Q: What does PBEsol give for Mg2SiGeO6 in C2/m?
A: The static relative permittivity is 17.0.

Q: What does LDA+U give for ZnSiN2 (zinc silicon nitride) in P3m1?
A: The harmonic mean of the directional hole effective masses is 0.736 m0.

Q: What does PET-OMAD-S (machine-learned potential) give for Zr4RuCu in Cmmm (+1% biaxial strain in the (100) plane, other dimensions held) (remark: without LO-TO splitting)?
A: The highest phonon wavenumber at q = 0 (without LO–TO splitting) is 213 1/cm.

Task: estimate the PBEsol result for HfFe4Pd in F-43m.
Answer: magnetic moment 1.31 Bohr magnetons per atom

Q: What does r²SCAN+D3(BJ)-ATM give for Cd1 Pd1 in P4/mmm?
A: The DOS near EF (about ±0.2 eV) is 0.245 states/eV per atom, the average band velocity magnitude at EF is 11.24 10⁵ m/s, the direction-averaged Drude plasma frequency is 7.249 eV, the basal-plane Drude plasma energy ħω_p is 6.380 eV, the c-axis Drude plasma frequency is 8.732 eV and the ⟨ρλ⟩ (orientational average) is 11.64 10⁻¹⁶ Ω m².

Task: estimate the LDA result for wurtzite ZnSe in P63mc.
Answer: heat of formation -0.67 eV per atom
In the lab, ZnSe (α, F-43m) shows a formation enthalpy of -164.5 kJ/mol, or -0.8525 eV/atom (298.15 K, vapour pressure).

Task: estimate the PBE0 result for 2H-YCuO2 in P63/mmc.
Answer: calculated E_gap 4.87 eV
Experimentally, YCuO2 (phase not stated) has an optical gap of 3.5 eV.

Q: What does revPBE0 give for KTlS in P21/m?
A: The θD from elastic constants is 137.5 K.

Task: estimate the MACE-MPA-0 (machine-learned potential) result for CuF3 in P6322.
Answer: lowest zone-center optical phonon frequency (negative if imaginary) 144.3 1/cm

Task: estimate the r2SCAN result for Ga4 P1 Sb3 in P-4m2.
Answer: heat of formation -0.25 eV per atom

Q: What does SCAN give for AlGeS2 in R-3m (on the lattice of AlSnS2)?
A: The average band velocity magnitude at EF is 4.900 10⁵ m/s.

Task: estimate the SevenNet-l3i5 (machine-learned potential) result for Co2NiGe2 in R3m (-1.6% uniaxial strain along [11-20]).
Answer: average volume per atom 12.1 Å^3/atom

Task: estimate the r²SCAN+rVV10 result for ScTiNO2 in I212121.
Answer: harmonic mean of the directional hole effective masses 0.865 m0

Q: What does PET-MAD-S 1.6 (machine-learned potential) give for Mo3 N4 Ru1 in P-3m1 (remark: without LO-TO splitting)?
A: The highest phonon wavenumber at q = 0 (without LO–TO splitting) is 488 1/cm.

Task: estimate the SevenNet-l3i5 (machine-learned potential) result for Cd1 O6 Pb2 Zn3 in C2.
Answer: average volume per atom 13.9 Å^3/atom

Q: What does HSE06 give for Ge1 Pt1 Zr1 in F-43m (pressurized to 3 GPa)?
A: The average volume per atom is 19.1 Å^3/atom.
Experimentally, Ge1 Pt1 Zr1 (Pnma) at ambient pressure has a volume of 16.91 Å³/atom (295 K, diffraction).

Q: What does GW (G₀W₀@PBEsol) give for YNaSSe in Cmmm?
A: The calculated E_gap is 2.95 eV.

Task: estimate the LAK result for Al1 In1 N2 in P3m1 (uniaxial strain ∥ [1-100]: -0.8%).
Answer: calculated minimum vertical band gap 1.666 eV
Measurements on Al0.5In0.5N (alloy, wurtzite, P63mc) find an optical gap of 2.56 eV (film, sputtered on sapphire, degenerate n-type 10^20-10^21 cm-3, Burstein-Moss shifted).

Task: estimate the r2SCAN result for Ag2 Ba2 Cl2 Se1 Te1 in P4mm.
Answer: heat of formation -1.69 eV per atom

Task: estimate the HSE06 result for C40 chromium disilicide in P6222 (uniaxially strained by +4.5% along [11-20], zero transverse strain) (remark: without LO-TO splitting).
Answer: highest phonon wavenumber at q = 0 (without LO–TO splitting) 495 1/cm
In experiments on unstrained CrSi2 (P6422), the highest zone-centre phonon is 456 cm⁻¹ (single crystal, 295 K, circularly polarised Raman).

Q: What does GW (G₀W₀@r²SCAN) give for Au2 Bi1 Na4 P1 in Amm2?
A: The calculated E_gap is 0.73 eV.

Q: What does r2SCAN give for Sc6SbAs2Se3 in C2/m?
A: The average distance from the Sb site to its 6 nearest neighbors is 2.850 Å.

Task: estimate the HISS result for As3 Ga1 In4 P2 in R3m.
Answer: calculated minimum vertical band gap 0.957 eV

Task: estimate the PBEsol result for rock-salt lead monosulfide.
Answer: Voigt–Reuss–Hill shear modulus 32.93 GPa, Hill-averaged Young's modulus 83.54 GPa, elastic stiffness constant C11 148.6 GPa, elastic stiffness constant C12 15.86 GPa, elastic stiffness constant C44 19.75 GPa and Poisson's ratio from the Hill-averaged bulk and shear moduli 0.268
In experiments on it, the shear modulus is 33 GPa (cubic, polycrystal, 293 K, isotropic average from single-crystal data), the Young's modulus is 84 GPa (cubic, polycrystal, 293 K), the C11 is 124 GPa, the C12 is 29.8 GPa (cubic), the C44 is 24.8 GPa (cubic) and the Poisson's ratio is 0.27 (polycrystal, PECS sintered).